Task: estimate the PBEsol result for Sn5Ge4Si3 (P3m1).
Answer: formation enthalpy 0.1 eV/atom

Measurements on unstrained Ga2S3 (Cc) find a highest zone-centre phonon of 411 cm⁻¹ (powder, infrared spectroscopy).
Task: estimate the r²SCAN result for hexagonal gallium sesquisulfide (biaxially strained by -1% in the (11-20) plane) (remark: without LO-TO splitting).
Answer: ω_max(Γ) 408 cm-1

Q: What does r²SCAN give for BaIn2 (Imma) (remark: without LO-TO splitting)?
A: The ω_max(Γ) is 137 cm-1.

Q: What does SCAN+rVV10 give for IrPb (P63/mmc)?
A: The average DOS within approximately ±0.4 eV of the Fermi level is 0.642 states/eV per atom.